Computed values

compound  symmetry  system  method  mean atomic volume [Å³/atom]  measured
LaLu3O6 (lanthanum lutetium oxide)  No. 31  +2% (100) biaxial strain  SevenNet-0 (machine-learned potential)  13.3  -
Co4Zn intermetallic  No. 87  P = 12 GPa  GGA-PBEsol  10.3  -
RbAcSeTe  No. 160  -  optB88-vdW  39.5  -
ordered Sr0.5Ca0.5I2  No. 65  -  GGA-PBEsol  44.1  -
Zr3Cu2 intermetallic  No. 139  -  rVV10  19.0  -
V  Im-3m  -  r2SCAN+rVV10  13.2  volume = 13.82 Å³/atom (diffraction)
ZrScSb (zirconium scandium antimonide)  No. 129  -  GGA-PBEsol  21.7  -
1T-CoTe2  -  -  rMS-RPBEl  22.2  CoTe2 (Pnnm): volume = 21.60 Å³/atom (diffraction)
V2TiMoSi4 (vanadium titanium molybdenum silicide)  No. 25  -  SOGGA  13.5  -
InAl2B2N5  Imm2  -  PET-OMat-S (machine-learned potential)  9.4  -
Na2YScSe4 (sodium yttrium scandium selenide)  No. 10  -  GGA-PBEsol  23.7  -
InGa2Sb2P  No. 36  -  r2SCAN meta-GGA  27.5  -